Simulation summary

Crystal	Symmetry	System	Theory	Remark	Result	observed
VZn3	Pm-3m, #221	external pressure of 8 GPa	PBEsol	-	DOS within ~0.2 eV of E_F 0.445 states/eV per atom; mean Fermi velocity ⟨v_F⟩ 3.899 10⁵ m/s; isotropic shear modulus μ (Hill approximation) 88.30 GPa; Young's modulus E in the Hill approximation 226.2 GPa; C11 248.7 GPa; C12 133.6 GPa	-
SnSi3	P3m1, #156	-	PET-OMAD-S (machine-learned potential)	-	lowest zone-center optical phonon frequency (negative if imaginary) 38.88 cm⁻¹	-
Cr3Mo	Fm-3m, #225	-	LAK	-	calculated band gap 0.00 eV	-
Nb4CN2	I4/mmm	-	r2SCAN	-	calculated band gap 0.00 eV	-
B1 BaTe	-	+2% isotropic strain within the (001) plane	PBEsol	-	density ρ 5.065 g/cm^3; average nearest-neighbor distance 3.459 Å; shortest Ba–X distance (X in the first shell) 3.459 Å; largest Ba–ligand distance in the first coordination shell 3.543 Å; perpendicular strain ε_⊥ along the (001) normal -0.440 %	unstrained BaTe (Fm-3m): density = 5.13 g/cm³ (298 K)
hexagonal TiB2	-	-	MS2	-	DOS within ~0.2 eV of E_F 0.128 states/eV per atom	-
B2 CoAl	-	-	LDA	without LO-TO splitting	highest Γ-point phonon frequency 347 cm⁻¹	-
2H-SiC	-	external pressure of 6 GPa	HSE06+D3(BJ)	-	calculated smallest valence-to-conduction band gap at the same k-point 5.142 eV	SiC (3C, F-43m) at ambient pressure: smallest direct gap = 6.0 eV (298 K)
Na4MgZn3As4	I-42m, #121	-	PET-OMAD-S (machine-learned potential)	-	isotropic shear modulus μ (Hill approximation) 21.72 GPa; Young's modulus E in the Hill approximation 54.48 GPa; Γ-point frequency of the computational cell's topmost phonon branch 292.5 cm⁻¹; E_mix (ref. NaMgAs and NaZnAs, both P4/nmm) -0.960 meV atom⁻¹; Poisson's ratio ν_H in the Hill approximation 0.254; longitudinal acoustic velocity (polycrystalline average) 4.005 km/s	-
fluorite-type AuAl2	-	+1% isotropic strain within the (001) plane	r2SCAN	-	room-temperature resistivity 6.1 uOhm cm	unstrained AuAl2 (Fm-3m): resistivity = 8 μΩ cm (295 K, quoted from Jan et al.)
LuHf2B6	R-3m, #166	-	PBE	doubtful: it includes the strain energy of another functional's geometry	E_mix (ref. LuB2 and HfB2, both P6/mmm) -14.61 meV atom⁻¹	-
Ga2AlP3	I-4m2	on the lattice of In2AlP3	PBEsol	-	calculated smallest valence-to-conduction band gap at the same k-point 0.957 eV	-
zincblende ZnO	-	-	PBEsol+D3(BJ)	-	calculated band gap 0.86 eV	band gap = 3.27 eV (zinc blende)
rocksalt CsF	-	-	PBEsol	-	isotropic shear modulus μ (Hill approximation) 10.94 GPa; Young's modulus E in the Hill approximation 28.80 GPa; C11 50.41 GPa; C12 13.89 GPa; C44 7.67 GPa	shear modulus = 9.61 GPa (NaCl structure, polycrystal, 298 K, Voigt-Reuss-Hill average of single-crystal constants, from single-crystal elastic constants), Young's modulus = 25.41 GPa (NaCl structure, polycrystal, 298 K, Voigt-Reuss-Hill average of single-crystal constants, from single-crystal elastic constants), C11 = 44.06 GPa (NaCl structure), C12 = 13.8 GPa (NaCl structure, single crystal, 298 K, adiabatic, ultrasonic), C44 = 7.03 GPa (NaCl structure, single crystal, 298 K, adiabatic, ultrasonic)
alpha-Mg	-	ε_biax = +1.5% in the (0001) plane, all other strains zero	PBE	without LO-TO splitting	highest Γ-point phonon frequency 239 cm⁻¹	unstrained Mg (hcp, P63/mmc): highest zone-centre phonon = 7.23 THz (290 K, Γ3+ mode, from force-constant fit to measured phonon data)
MgZnTe2	P-4m2, #115	-3% isotropic strain within the (001) plane	PBEsol on HSE06 bands+SOC	-	direction-averaged μ_e at 300 K 740.3 cm²/Vs; 300 K electron mobility averaged within the strain plane 745.4 cm²/Vs; electron mobility perpendicular to the strained plane at 300 K 730.1 cm²/Vs; hole mobility at 300 K averaged over x, y and z 140.6 cm²/Vs; μ_h (strain-plane average, 300 K) 166.2 cm²/Vs; out-of-plane hole mobility at 300 K (normal to the strain plane) 89.19 cm²/Vs	-
ε-ZrH2	-	external pressure of 10 GPa	PBEsol	-	volumetric change -6.219 %	-
rocksalt TlBr	Fm-3m, #225	-	PBE	-	calculated band gap 2.31 eV	TlBr (CsCl type, Pm-3m): band gap = 2.68 eV (indirect)
tetragonal CsAuBr3 perovskite	-	-	r2SCAN+D4	-	hole effective mass m_h* harmonically averaged over directions 0.141 m_e	-
Na2Te	Fm-3m	at 6 GPa	PBE	doubtful	hole effective mass m_h* harmonically averaged over directions 0.620 m_e	-
zincblende CdS	-	-	MACE-MPA-0+D3(BJ) (machine-learned potential)	-	energy difference ΔE with respect to the wurtzite phase 3.78 meV atom⁻¹	-
LuAuGe	P6_3mc, #186	-	PBE	-	formation enthalpy -0.75 eV/atom	-
Si3C	P-4m2, #115	-	LDA	-	calculated band gap 0.00 eV	-
B3 BeS	-	external pressure of 9 GPa	PBEsol	-	volume per atom 13.1 Å³ per atom	-